Computed values

1. AlBNSb [P-6m2]: PBE+D3(BJ) (remark: doubtful) isotropic shear modulus μ (Hill approximation) 42.10 GPa, Young's modulus E in the Hill approximation 106.3 GPa, elastic stiffness coefficient c11 328.1 GPa, elastic stiffness coefficient c12 153.4 GPa, elastic stiffness coefficient c13 12.24 GPa, elastic stiffness coefficient c33 34.54 GPa
2. Ga2Al3BAs6 [P3m1]: PET-OMAD-S (machine-learned potential) isotropic shear modulus μ (Hill approximation) 38.64 GPa, Young's modulus E in the Hill approximation 98.65 GPa, elastic stiffness coefficient c11 124.3 GPa, elastic stiffness coefficient c12 52.96 GPa, elastic stiffness coefficient c13 36.97 GPa, elastic stiffness coefficient c33 161.0 GPa
3. ordered Mg0.5Cd0.5S0.5Se0.5 [R3m]: LDA isotropic shear modulus μ (Hill approximation) 42.54 GPa, Young's modulus E in the Hill approximation 108.4 GPa, elastic stiffness coefficient c11 137.0 GPa, elastic stiffness coefficient c12 48.85 GPa, elastic stiffness coefficient c13 55.22 GPa
4. sodium silver chromium fluoride NaAgCr2F8 [Immm]: PET-OMat-S (machine-learned potential) isotropic shear modulus μ (Hill approximation) 20.45 GPa, Young's modulus E in the Hill approximation 53.57 GPa
5. niobium tungsten aluminum nitride NbWAl2N4 [P3m1]: PET-MAD-S 1.6 (machine-learned potential) isotropic shear modulus μ (Hill approximation) 116.8 GPa, Young's modulus E in the Hill approximation 300.3 GPa, elastic stiffness coefficient c11 387.4 GPa, elastic stiffness coefficient c12 149.1 GPa, elastic stiffness coefficient c13 126.5 GPa, elastic stiffness coefficient c33 545.2 GPa
6. CdSe [F-43m], on the lattice of CdS: Stillinger-Weber (force field) isotropic shear modulus μ (Hill approximation) 34.78 GPa, Young's modulus E in the Hill approximation 89.85 GPa, elastic stiffness coefficient c11 110.0 GPa, elastic stiffness coefficient c12 52.91 GPa, elastic stiffness coefficient c44 39.69 GPa, ν (Hill average) 0.292 [measured: CdSe (F-43m): Young's modulus 53 GPa (film, on GaSb (211)B substrate, nanoindentation); unstrained CdSe (P63mc): shear modulus 15.29 GPa (polycrystal, 295 K, from pulse-echo speeds of sound), Poisson's ratio 0.37]
7. rock-salt CdS [Fm-3m]: GGA-PBE isotropic shear modulus μ (Hill approximation) 33.97 GPa, Young's modulus E in the Hill approximation 88.18 GPa, elastic stiffness coefficient c11 119.5 GPa, elastic stiffness coefficient c12 49.44 GPa, elastic stiffness coefficient c44 33.29 GPa [measured: CdS (P63mc): Young's modulus 45 GPa; CdS (hexagonal, P63mc): shear modulus 15 GPa (polycrystal, 293 K)]
8. lanthanum bismuth aluminum oxide LaBiAl2O6 [P4/mmm]: LDA isotropic shear modulus μ (Hill approximation) 140.1 GPa, Young's modulus E in the Hill approximation 346.9 GPa, elastic stiffness coefficient c11 373.4 GPa, elastic stiffness coefficient c12 144.3 GPa, elastic stiffness coefficient c13 142.5 GPa
9. BaTi2Sb2S [P4/mmm]: PET-OMat-S (machine-learned potential) isotropic shear modulus μ (Hill approximation) 27.50 GPa, Young's modulus E in the Hill approximation 71.20 GPa, elastic stiffness coefficient c11 147.9 GPa, elastic stiffness coefficient c12 24.95 GPa, elastic stiffness coefficient c13 31.98 GPa, elastic stiffness coefficient c33 71.92 GPa
10. ordered Ta0.5Nb0.5P [Imm2]: PET-MAD-S 1.6 (machine-learned potential) isotropic shear modulus μ (Hill approximation) 115.0 GPa, Young's modulus E in the Hill approximation 282.6 GPa, ν (Hill average) 0.229, longitudinal acoustic velocity (polycrystalline average) 6.104 km/s, polycrystalline transverse sound velocity 3.618 km/s, elastic Debye temperature θ_D 474.7 K
11. strontium magnesium iron oxide Sr3MgFe2O6 [P4/mmm]: PET-OMat-S (machine-learned potential) isotropic shear modulus μ (Hill approximation) 58.31 GPa, Young's modulus E in the Hill approximation 144.2 GPa, elastic stiffness coefficient c11 197.3 GPa, elastic stiffness coefficient c12 95.59 GPa, elastic stiffness coefficient c13 29.27 GPa, elastic stiffness coefficient c33 147.4 GPa
12. Hf2SnSiO8 [I-4m2]: MACE-MPA-0+D3(BJ) (machine-learned potential) isotropic shear modulus μ (Hill approximation) 57.79 GPa, Young's modulus E in the Hill approximation 158.5 GPa, elastic stiffness coefficient c11 323.8 GPa, elastic stiffness coefficient c12 116.9 GPa, elastic stiffness coefficient c13 141.4 GPa, elastic stiffness coefficient c33 429.9 GPa
13. ordered Ti3In0.5Al0.5C [P4/mmm]: PET-OMAD-S (machine-learned potential) isotropic shear modulus μ (Hill approximation) 85.80 GPa, Young's modulus E in the Hill approximation 215.3 GPa, elastic stiffness coefficient c11 293.7 GPa, elastic stiffness coefficient c12 74.20 GPa, elastic stiffness coefficient c13 72.09 GPa, elastic stiffness coefficient c33 294.2 GPa
14. manganese indium titanium oxide MnIn2TiO6 [P-6m2]: PET-OMat-S (machine-learned potential) isotropic shear modulus μ (Hill approximation) 47.50 GPa, Young's modulus E in the Hill approximation 124.1 GPa, elastic stiffness coefficient c11 215.0 GPa, elastic stiffness coefficient c12 140.1 GPa, elastic stiffness coefficient c13 67.96 GPa, elastic stiffness coefficient c33 101.1 GPa
15. Al2NP [P3m1]: GGA-PBEsol isotropic shear modulus μ (Hill approximation) 55.54 GPa, Young's modulus E in the Hill approximation 143.8 GPa, elastic stiffness coefficient c11 185.4 GPa, elastic stiffness coefficient c12 81.74 GPa, elastic stiffness coefficient c13 67.30 GPa, elastic stiffness coefficient c33 255.0 GPa
16. Hg4SSeTe2 [R3m]: Stillinger-Weber (force field) isotropic shear modulus μ (Hill approximation) 16.23 GPa, Young's modulus E in the Hill approximation 43.83 GPa, elastic stiffness coefficient c11 70.94 GPa, elastic stiffness coefficient c12 37.89 GPa, elastic stiffness coefficient c13 35.82 GPa, elastic stiffness coefficient c33 77.31 GPa
17. B1 InN, cell parameters taken from ZrN: MACE-MPA-0 (machine-learned potential) isotropic shear modulus μ (Hill approximation) 117.8 GPa, Young's modulus E in the Hill approximation 303.6 GPa, elastic stiffness coefficient c11 386.0 GPa, elastic stiffness coefficient c12 166.5 GPa, elastic stiffness coefficient c44 123.4 GPa, ν (Hill average) 0.289
18. ordered Sn0.5Si0.5O2 [F-43m]: MACE-MPA-0+D3(BJ) (machine-learned potential) isotropic shear modulus μ (Hill approximation) 24.68 GPa, Young's modulus E in the Hill approximation 68.57 GPa, elastic stiffness coefficient c11 118.5 GPa, elastic stiffness coefficient c12 95.20 GPa, elastic stiffness coefficient c44 40.61 GPa, ν (Hill average) 0.389
19. scandium aluminum ruthenium oxide Sc2AlRuO6 [R3]: SevenNet-0 (machine-learned potential) isotropic shear modulus μ (Hill approximation) 61.47 GPa, Young's modulus E in the Hill approximation 166.2 GPa, elastic stiffness coefficient c11 280.5 GPa, elastic stiffness coefficient c12 165.1 GPa, elastic stiffness coefficient c13 144.4 GPa, elastic stiffness coefficient c33 231.4 GPa
20. cubic perovskite CsMgF3: GGA-PBEsol isotropic shear modulus μ (Hill approximation) 41.45 GPa, Young's modulus E in the Hill approximation 104.2 GPa, elastic stiffness coefficient c11 111.7 GPa, elastic stiffness coefficient c12 51.44 GPa, elastic stiffness coefficient c44 51.32 GPa
21. rubidium gold copper oxide Rb2AuCuO4 [Amm2]: SevenNet-0 (machine-learned potential) isotropic shear modulus μ (Hill approximation) 12.15 GPa, Young's modulus E in the Hill approximation 32.04 GPa, ν (Hill average) 0.319, longitudinal acoustic velocity (polycrystalline average) 3.087 km/s, polycrystalline transverse sound velocity 1.591 km/s, elastic Debye temperature θ_D 190.9 K
22. inverse perovskite LiBaH3: PET-MAD-S 1.6 (machine-learned potential) isotropic shear modulus μ (Hill approximation) 42.08 GPa, Young's modulus E in the Hill approximation 90.34 GPa, elastic stiffness coefficient c11 81.71 GPa, elastic stiffness coefficient c12 12.08 GPa, elastic stiffness coefficient c44 47.77 GPa, ν (Hill average) 0.073
23. NaTi2CAs [P4mm]: MACE-MPA-0 (machine-learned potential) isotropic shear modulus μ (Hill approximation) 15.30 GPa, Young's modulus E in the Hill approximation 42.25 GPa, elastic stiffness coefficient c11 108.8 GPa, elastic stiffness coefficient c12 73.16 GPa, elastic stiffness coefficient c13 23.76 GPa, elastic stiffness coefficient c33 89.37 GPa
24. FeCoMn2 intermetallic [Fm-3m]: MACE-MPA-0 (machine-learned potential) isotropic shear modulus μ (Hill approximation) 89.09 GPa, Young's modulus E in the Hill approximation 223.1 GPa, elastic stiffness coefficient c11 209.4 GPa, elastic stiffness coefficient c12 120.2 GPa, elastic stiffness coefficient c44 141.1 GPa, ν (Hill average) 0.252